monoclinic Ni5AuCu4Bi2 [Cm] by DFT (PBEsol) -> volume 14 Å³/atom
orthorhombic Co3Fe5 [Pmm2] by DFT (PBEsol) (remark: doubtful: it relaxed to a cell whose proportions differ from the given one's by over 8%) -> volume 10 Å³/atom
ZnCu2O3 [Cmmm] by MACE-MPA-0 (machine-learned potential) -> volume 11 Å³/atom
In2Ga5PSb6 [R3m], +3.6% uniaxial strain along [0001] by N12 -> volume 30 Å³/atom
FeCoMn [Pnma], +2% uniaxial strain along [010] by DFT (r2SCAN) -> volume 10 Å³/atom
Sc2InS [R-3m] by DFT (r2SCAN) -> volume 21 Å³/atom
MnS2 [P-3m1], +1.2% biaxial strain in the (0001) plane by rev-vdW-DF2 -> volume 17 Å³/atom; vs experiment: unstrained MnS2 (Pa-3): volume 18.76 Å³/atom (diffraction)
PtAuPb2 [P-3m1] by DFT (PBEsol) -> volume 23 Å³/atom
WAl12 [Im-3] by DFT (PBEsol) -> volume 16 Å³/atom
Co15AgSn4 [P4/mmm] by PET-OMat-S (machine-learned potential) -> volume 13 Å³/atom
tetragonal Zr4CrFe3 [P4/mmm] by DFT (PBEsol) -> volume 16 Å³/atom
triclinic W2Rh2CoAl5 [P-1], atomic ordering with P-1 symmetry by DFT (PBEsol) -> volume 14 Å³/atom
monoclinic CuCd2ScTe4 [C2] by PET-OMAD-S (machine-learned potential) -> volume 32 Å³/atom
tetragonal Pd7Al [I4/mmm], (001) biaxial strain, ε = +0.8% by DFT (r2SCAN) -> volume 15 Å³/atom
orthorhombic BaIr2Cd5 [Immm] by DFT (PBEsol) -> volume 22 Å³/atom
triclinic C18H10F2N2O4 [P-1], at 1 gigapascals by rVV10 -> volume 9 Å³/atom; vs experiment: C18H10F2N2O4 (P-1) at ambient pressure: volume 10.92 Å³/atom (293 K, diffraction)